{"compound": "ordered InAs0.25P0.75", "space_group": "Cm", "system": "at the lattice parameters of In4SbP3", "method": "HSE12s", "calculated direct band gap [eV]": 0.841}
{"compound": "B2V", "space_group": "R-3m", "experimental value": "B2V (P6/mmm): volume 7.93 Å³/atom (295 K, diffraction)", "method": "mBEEF", "mean atomic volume [Å³ per atom]": 8.2}
{"compound": "LaO6SbZr", "space_group": "P312", "method": "vdW-DF-cx", "mean atomic volume [Å³ per atom]": 14.7}
{"compound": "Ti2TaGe", "space_group": "Fm-3m", "method": "PBEsol", "mean atomic volume [Å³ per atom]": 15.7}
{"compound": "PtSnY", "space_group": "P63mc", "method": "SCAN+rVV10", "mean atomic volume [Å³ per atom]": 21.6}
{"compound": "Si4GeC3", "space_group": "P-43m", "system": "+0.8% biaxial strain in the (001) plane", "method": "HSE03", "calculated E_gap [eV]": 0.00}
{"compound": "CoHfNiSi3", "space_group": "R3m", "system": "(0001)-plane biaxial strain: -0.5%", "method": "LDA", "calculated E_gap [eV]": 0.00}
{"compound": "TiMo5Ge2", "space_group": "P-4m2", "method": "PBEsol", "incompressibility [GPa]": 238}
{"compound": "CaSr2Te3", "space_group": "P-3m1", "method": "r2SCAN", "average electron effective mass [m_e]": 0.36}
{"compound": "CdLi2S4Sn", "space_group": "I-42m", "system": "(001)-plane biaxial strain: +3%", "method": "r2SCAN", "remark": "without LO-TO splitting", "highest phonon wavenumber at q = 0 (without LO–TO splitting) [cm^-1]": 372}
{"compound": "Ag4Zn2Si2Se3S5", "space_group": "P1", "method": "HSE06", "calculated direct band gap [eV]": 2.669}
{"compound": "LaLuCu2O2S2", "space_group": "P4mm", "method": "mBJ", "directional harmonic mean hole mass ⟨1/mh*⟩⁻¹ [m_e]": 1.310}
{"compound": "full-Heusler InNi2Sc", "method": "LAK", "ΔHf [eV atom⁻¹]": -0.37}
{"compound": "VNb2TaC4", "space_group": "Pmmm", "method": "PET-MAD-S 1.6 (machine-learned potential)", "isotropic shear modulus μ (Hill approximation) [GPa]": 159.1, "Young's modulus (Voigt–Reuss–Hill average) [GPa]": 390.8, "Poisson's ratio from the Hill-averaged bulk and shear moduli": 0.229, "longitudinal wave velocity of the polycrystalline aggregate [km s⁻¹]": 7.086, "polycrystalline shear wave velocity [km s⁻¹]": 4.203, "Debye temperature (elastic) [K]": 628.2}
{"compound": "CoSi2Zr2", "space_group": "Immm", "method": "MACE-MPA-0 (machine-learned potential)", "lowest zone-centre optic mode frequency (negative when imaginary) [cm^-1]": 140.7}
{"compound": "Zn4SSe3", "space_group": "P-43m", "system": "at 2 GPa", "method": "PBEsol", "lowest zone-centre optic mode frequency (negative when imaginary) [cm^-1]": 60.60, "lattice thermal conductivity (κxx + κyy + κzz)/3 at 300 K [W/m·K]": 17.98, "average κL at 300 K (isotopically pure) [W/m·K]": 18.73}
{"compound": "ordered AlP0.75As0.25", "space_group": "R3m", "system": "(0001)-plane biaxial strain: -1.5%", "method": "GFN1-xTB (tight binding)", "strain energy per atom [meV/atom]": 4.681, "average in-plane stress (σxx + σyy)/2 (tensile > 0) [GPa]": -2.390}
{"compound": "Ba2BiSbO6", "space_group": "R-3", "method": "r2SCAN", "remark": "doubtful: the cell and its end members may not have kept one structure", "BaBiO3–BaSbO3 mixing energy (R-3 endmembers as reference) [meV/atom]": -139.8}
{"compound": "BiO6Ra2Sc", "space_group": "Fm-3m", "method": "PBEsol", "mean atomic volume [Å³ per atom]": 15.0}
{"compound": "B8 AlAs", "experimental value": "AlAs (F-43m): volume 22.67 Å³/atom (diffraction)", "method": "LDA", "mean atomic volume [Å³ per atom]": 17.6}
{"compound": "As4BeCdSi2", "space_group": "I-4", "system": "[001] axis strained by -2.25%, remaining dimensions unchanged", "method": "r2SCAN", "remark": "without LO-TO splitting", "highest phonon wavenumber at q = 0 (without LO–TO splitting) [cm^-1]": 482}
{"compound": "C2SSiZr4", "space_group": "P-6m2", "method": "HSE06", "electronic density of states near the Fermi level (within about 0.2 eV) [states/eV per atom]": 0.298}
{"compound": "GaAl2N2Sb", "space_group": "I-4m2", "method": "r2SCAN", "electronic density of states near the Fermi level (within about 0.2 eV) [states/eV per atom]": 0.415, "orientationally averaged unscreened plasma frequency [eV]": 5.128, "in-plane Drude plasma frequency [eV]": 6.017, "ωp ∥ c [eV]": 2.544, "(ρλ)_avg over directions [10⁻¹⁶ Ω m²]": 14.79, "ρλ figure of merit for basal-plane transport [10⁻¹⁶ Ω m²]": 12.31}
{"compound": "ordered CsRb0.5Na1.5As", "space_group": "R-3m", "method": "SevenNet-l3i5 (machine-learned potential)", "mean atomic volume [Å³ per atom]": 40.5}